DFT results

Formula  Symmetry  System  Method  Remark  Result  expt.
hexagonal TiCrB  P-62m, #189  at the lattice parameters of TiCrP  DFT-PBE  -  net magnetic moment μ 0.40 μB per atom  -
monoclinic ordered Sn0.5Ge0.25Si0.25O2  C2, #5  +3% uniaxial deformation along [100]  RPBE  -  atomic volume 17.4 A^3/atom  -
Ca3SSe2  P3m1  -  DFT-PBE  -  average electron effective mass 0.59 mₑ  -
ReO3-type tungsten trioxide  -  -  DFT-PBE  -  lattice constant a 3.834 angstrom; theoretical density 6.829 g/cm3; nearest-neighbor distance averaged over all atoms 1.917 angstrom  a = 3.772 Å (powder); WO3 (P21/c): density 7.27 g/cm³
rhombohedral GaAl5N6  R32, #155  -  MACE-MPA-0+D3(BJ) (machine-learned potential)  -  bulk modulus B0 227 GPa  -
monoclinic ordered Ga0.75Al0.25N  Cm, #8  Cm ordered phase, 42% dissimilar pairs  revPBE+D3(BJ)  doubtful: it includes the strain energy of another functional's geometry  formation energy per atom -0.68 eV atom⁻¹  -
orthorhombic Fe2CoNi  Pmmm, #47  -  MACE-MPA-0 (machine-learned potential)  -  atomic volume 11.5 A^3/atom  -
tetragonal ordered Cd0.8Mg0.2Se  I-4m2, #119  -  DFT-PBEsol  -  bulk modulus B0 51 GPa  -